DFT results

With MEAM (force field), we obtain for wurtzite AlN (+2.4% uniaxial strain along [1-100]) an E_strain of 3.247 meV per atom and a σ (uniaxial, tension positive) of 3.948 GPa.
With LDA, we obtain for cubic ordered K0.75Na1.25S (space group No. 215) a formation energy of -1.13 eV/atom.
With GGA-PBEsol, we obtain for rutile-type RuO2 (at 6 GPa) a room-temperature resistivity of 37.4 uOhm cm. When RuO2 (P42/mnm) at ambient pressure is measured, the resistivity is 50 μΩ cm.
Calculations on tetragonal CuLi (space group No. 123) with GGA-PBEsol yield a ρ_calc of 4.745 g cm⁻³, an avg. NN distance rNN of 2.512 Å, a mean nearest-neighbour (NN) distance of lithium for a coordination number of 12 of 2.598 Å and a mean nearest-neighbour (NN) distance of copper for a coordination number of 12 of 2.598 Å.
With r²SCAN, we obtain for NiSi2 (space group Fm-3m) a V/N of 13.0 Å3/atom. Experimentally, it has a volume of 13.17 Å³/atom (diffraction).
With GGA-PBE, we obtain for B1 RbCl a V/N of 37.6 Å3/atom. In experiments on it, the volume is 35.60 Å³/atom (diffraction).
Calculations on LiHF2 (space group R-3m) with GGA-PBEsol (remark: without LO-TO splitting) yield a highest optical phonon frequency at Γ of 1773 cm^-1.
Calculations on sphalerite (ZnS) (at 6 GPa) with PET-OMAD-S (machine-learned potential) yield a lattice thermal conductivity at 300 K, averaged over x, y and z of 43.75 W/(m K) and a directionally averaged lattice thermal conductivity at 300 K without isotope scattering of 51.55 W/(m K). In experiments on ZnS (cubic, F-43m), the thermal conductivity is 27 W/(m K) (single crystal, undoped).
Calculations on rutile SnO2 with GGA-PBEsol yield a calculated Eg^dir of 0.917 eV. As measured, it has a band gap of 3.7 eV (n-type).
With BLYP, we obtain for ilmenite CdSnO3 (space group R-3) a calculated Eg^dir of 1.263 eV. As measured, it has a band gap of 3.07 eV (ilmenite).
Calculations on tetragonal AlIrTi (space group No. 107) with GGA-PBEsol yield a ρ_calc of 10.07 g cm⁻³, an avg. NN distance rNN of 2.615 Å, a lattice constant a of 2.928 Å, a unit-cell parameter c of 10.27 Å and a mean Ir-site bond distance (CN = 12) of 2.724 Å.
With GW (G₀W₀@PBE), we obtain for rock salt BaTe a calculated Eg^dir of 2.953 eV.